How well do first-principles methods describe C18H10Cl2O2S2 (P-1)?

Band gap. Calculations give 1.99 eV with HSE06 hybrid DFT, 1.46 eV with r2SCAN meta-GGA, 1.83 eV with mBJ, 1.34 eV with OFR2, 1.41 eV with r2SCAN+rVV10, 3.23 eV with GW (G0W0@HSE06), 2.84 eV with r2SCAN0, 1.27 eV with SG4, 3.07 eV with DD-RSH-CAM, 1.30 eV with vdW-DF-cx, 1.60 eV with TASK, 1.24 eV with DFT-LDA, 2.27 eV with HISS and 1.54 eV with mBEEF. In the lab it is 2.08 eV (optical gap, 295 K, optical spectroscopy).

Volume. Calculations give 10.95 Å³/atom with rVV10, 11.15 Å³/atom with PET-MAD-S 1.6+D3(BJ) (machine-learned potential), 10.59 Å³/atom with PET-OMAD-S+D3(BJ) (machine-learned potential), 10.98 Å³/atom with r2SCAN+D3(BJ), 11.14 Å³/atom with HSE06+D3(BJ), 11.51 Å³/atom with HSE06+D3, 11.11 Å³/atom with r2SCAN+D3(BJ)-ATM, 11.77 Å³/atom with MACE-MPA-0+D3(BJ) (machine-learned potential), 10.84 Å³/atom with r2SCAN+rVV10 and 11.08 Å³/atom with r2SCAN+D4. In the lab it is 11.20 Å³/atom (130 K, diffraction).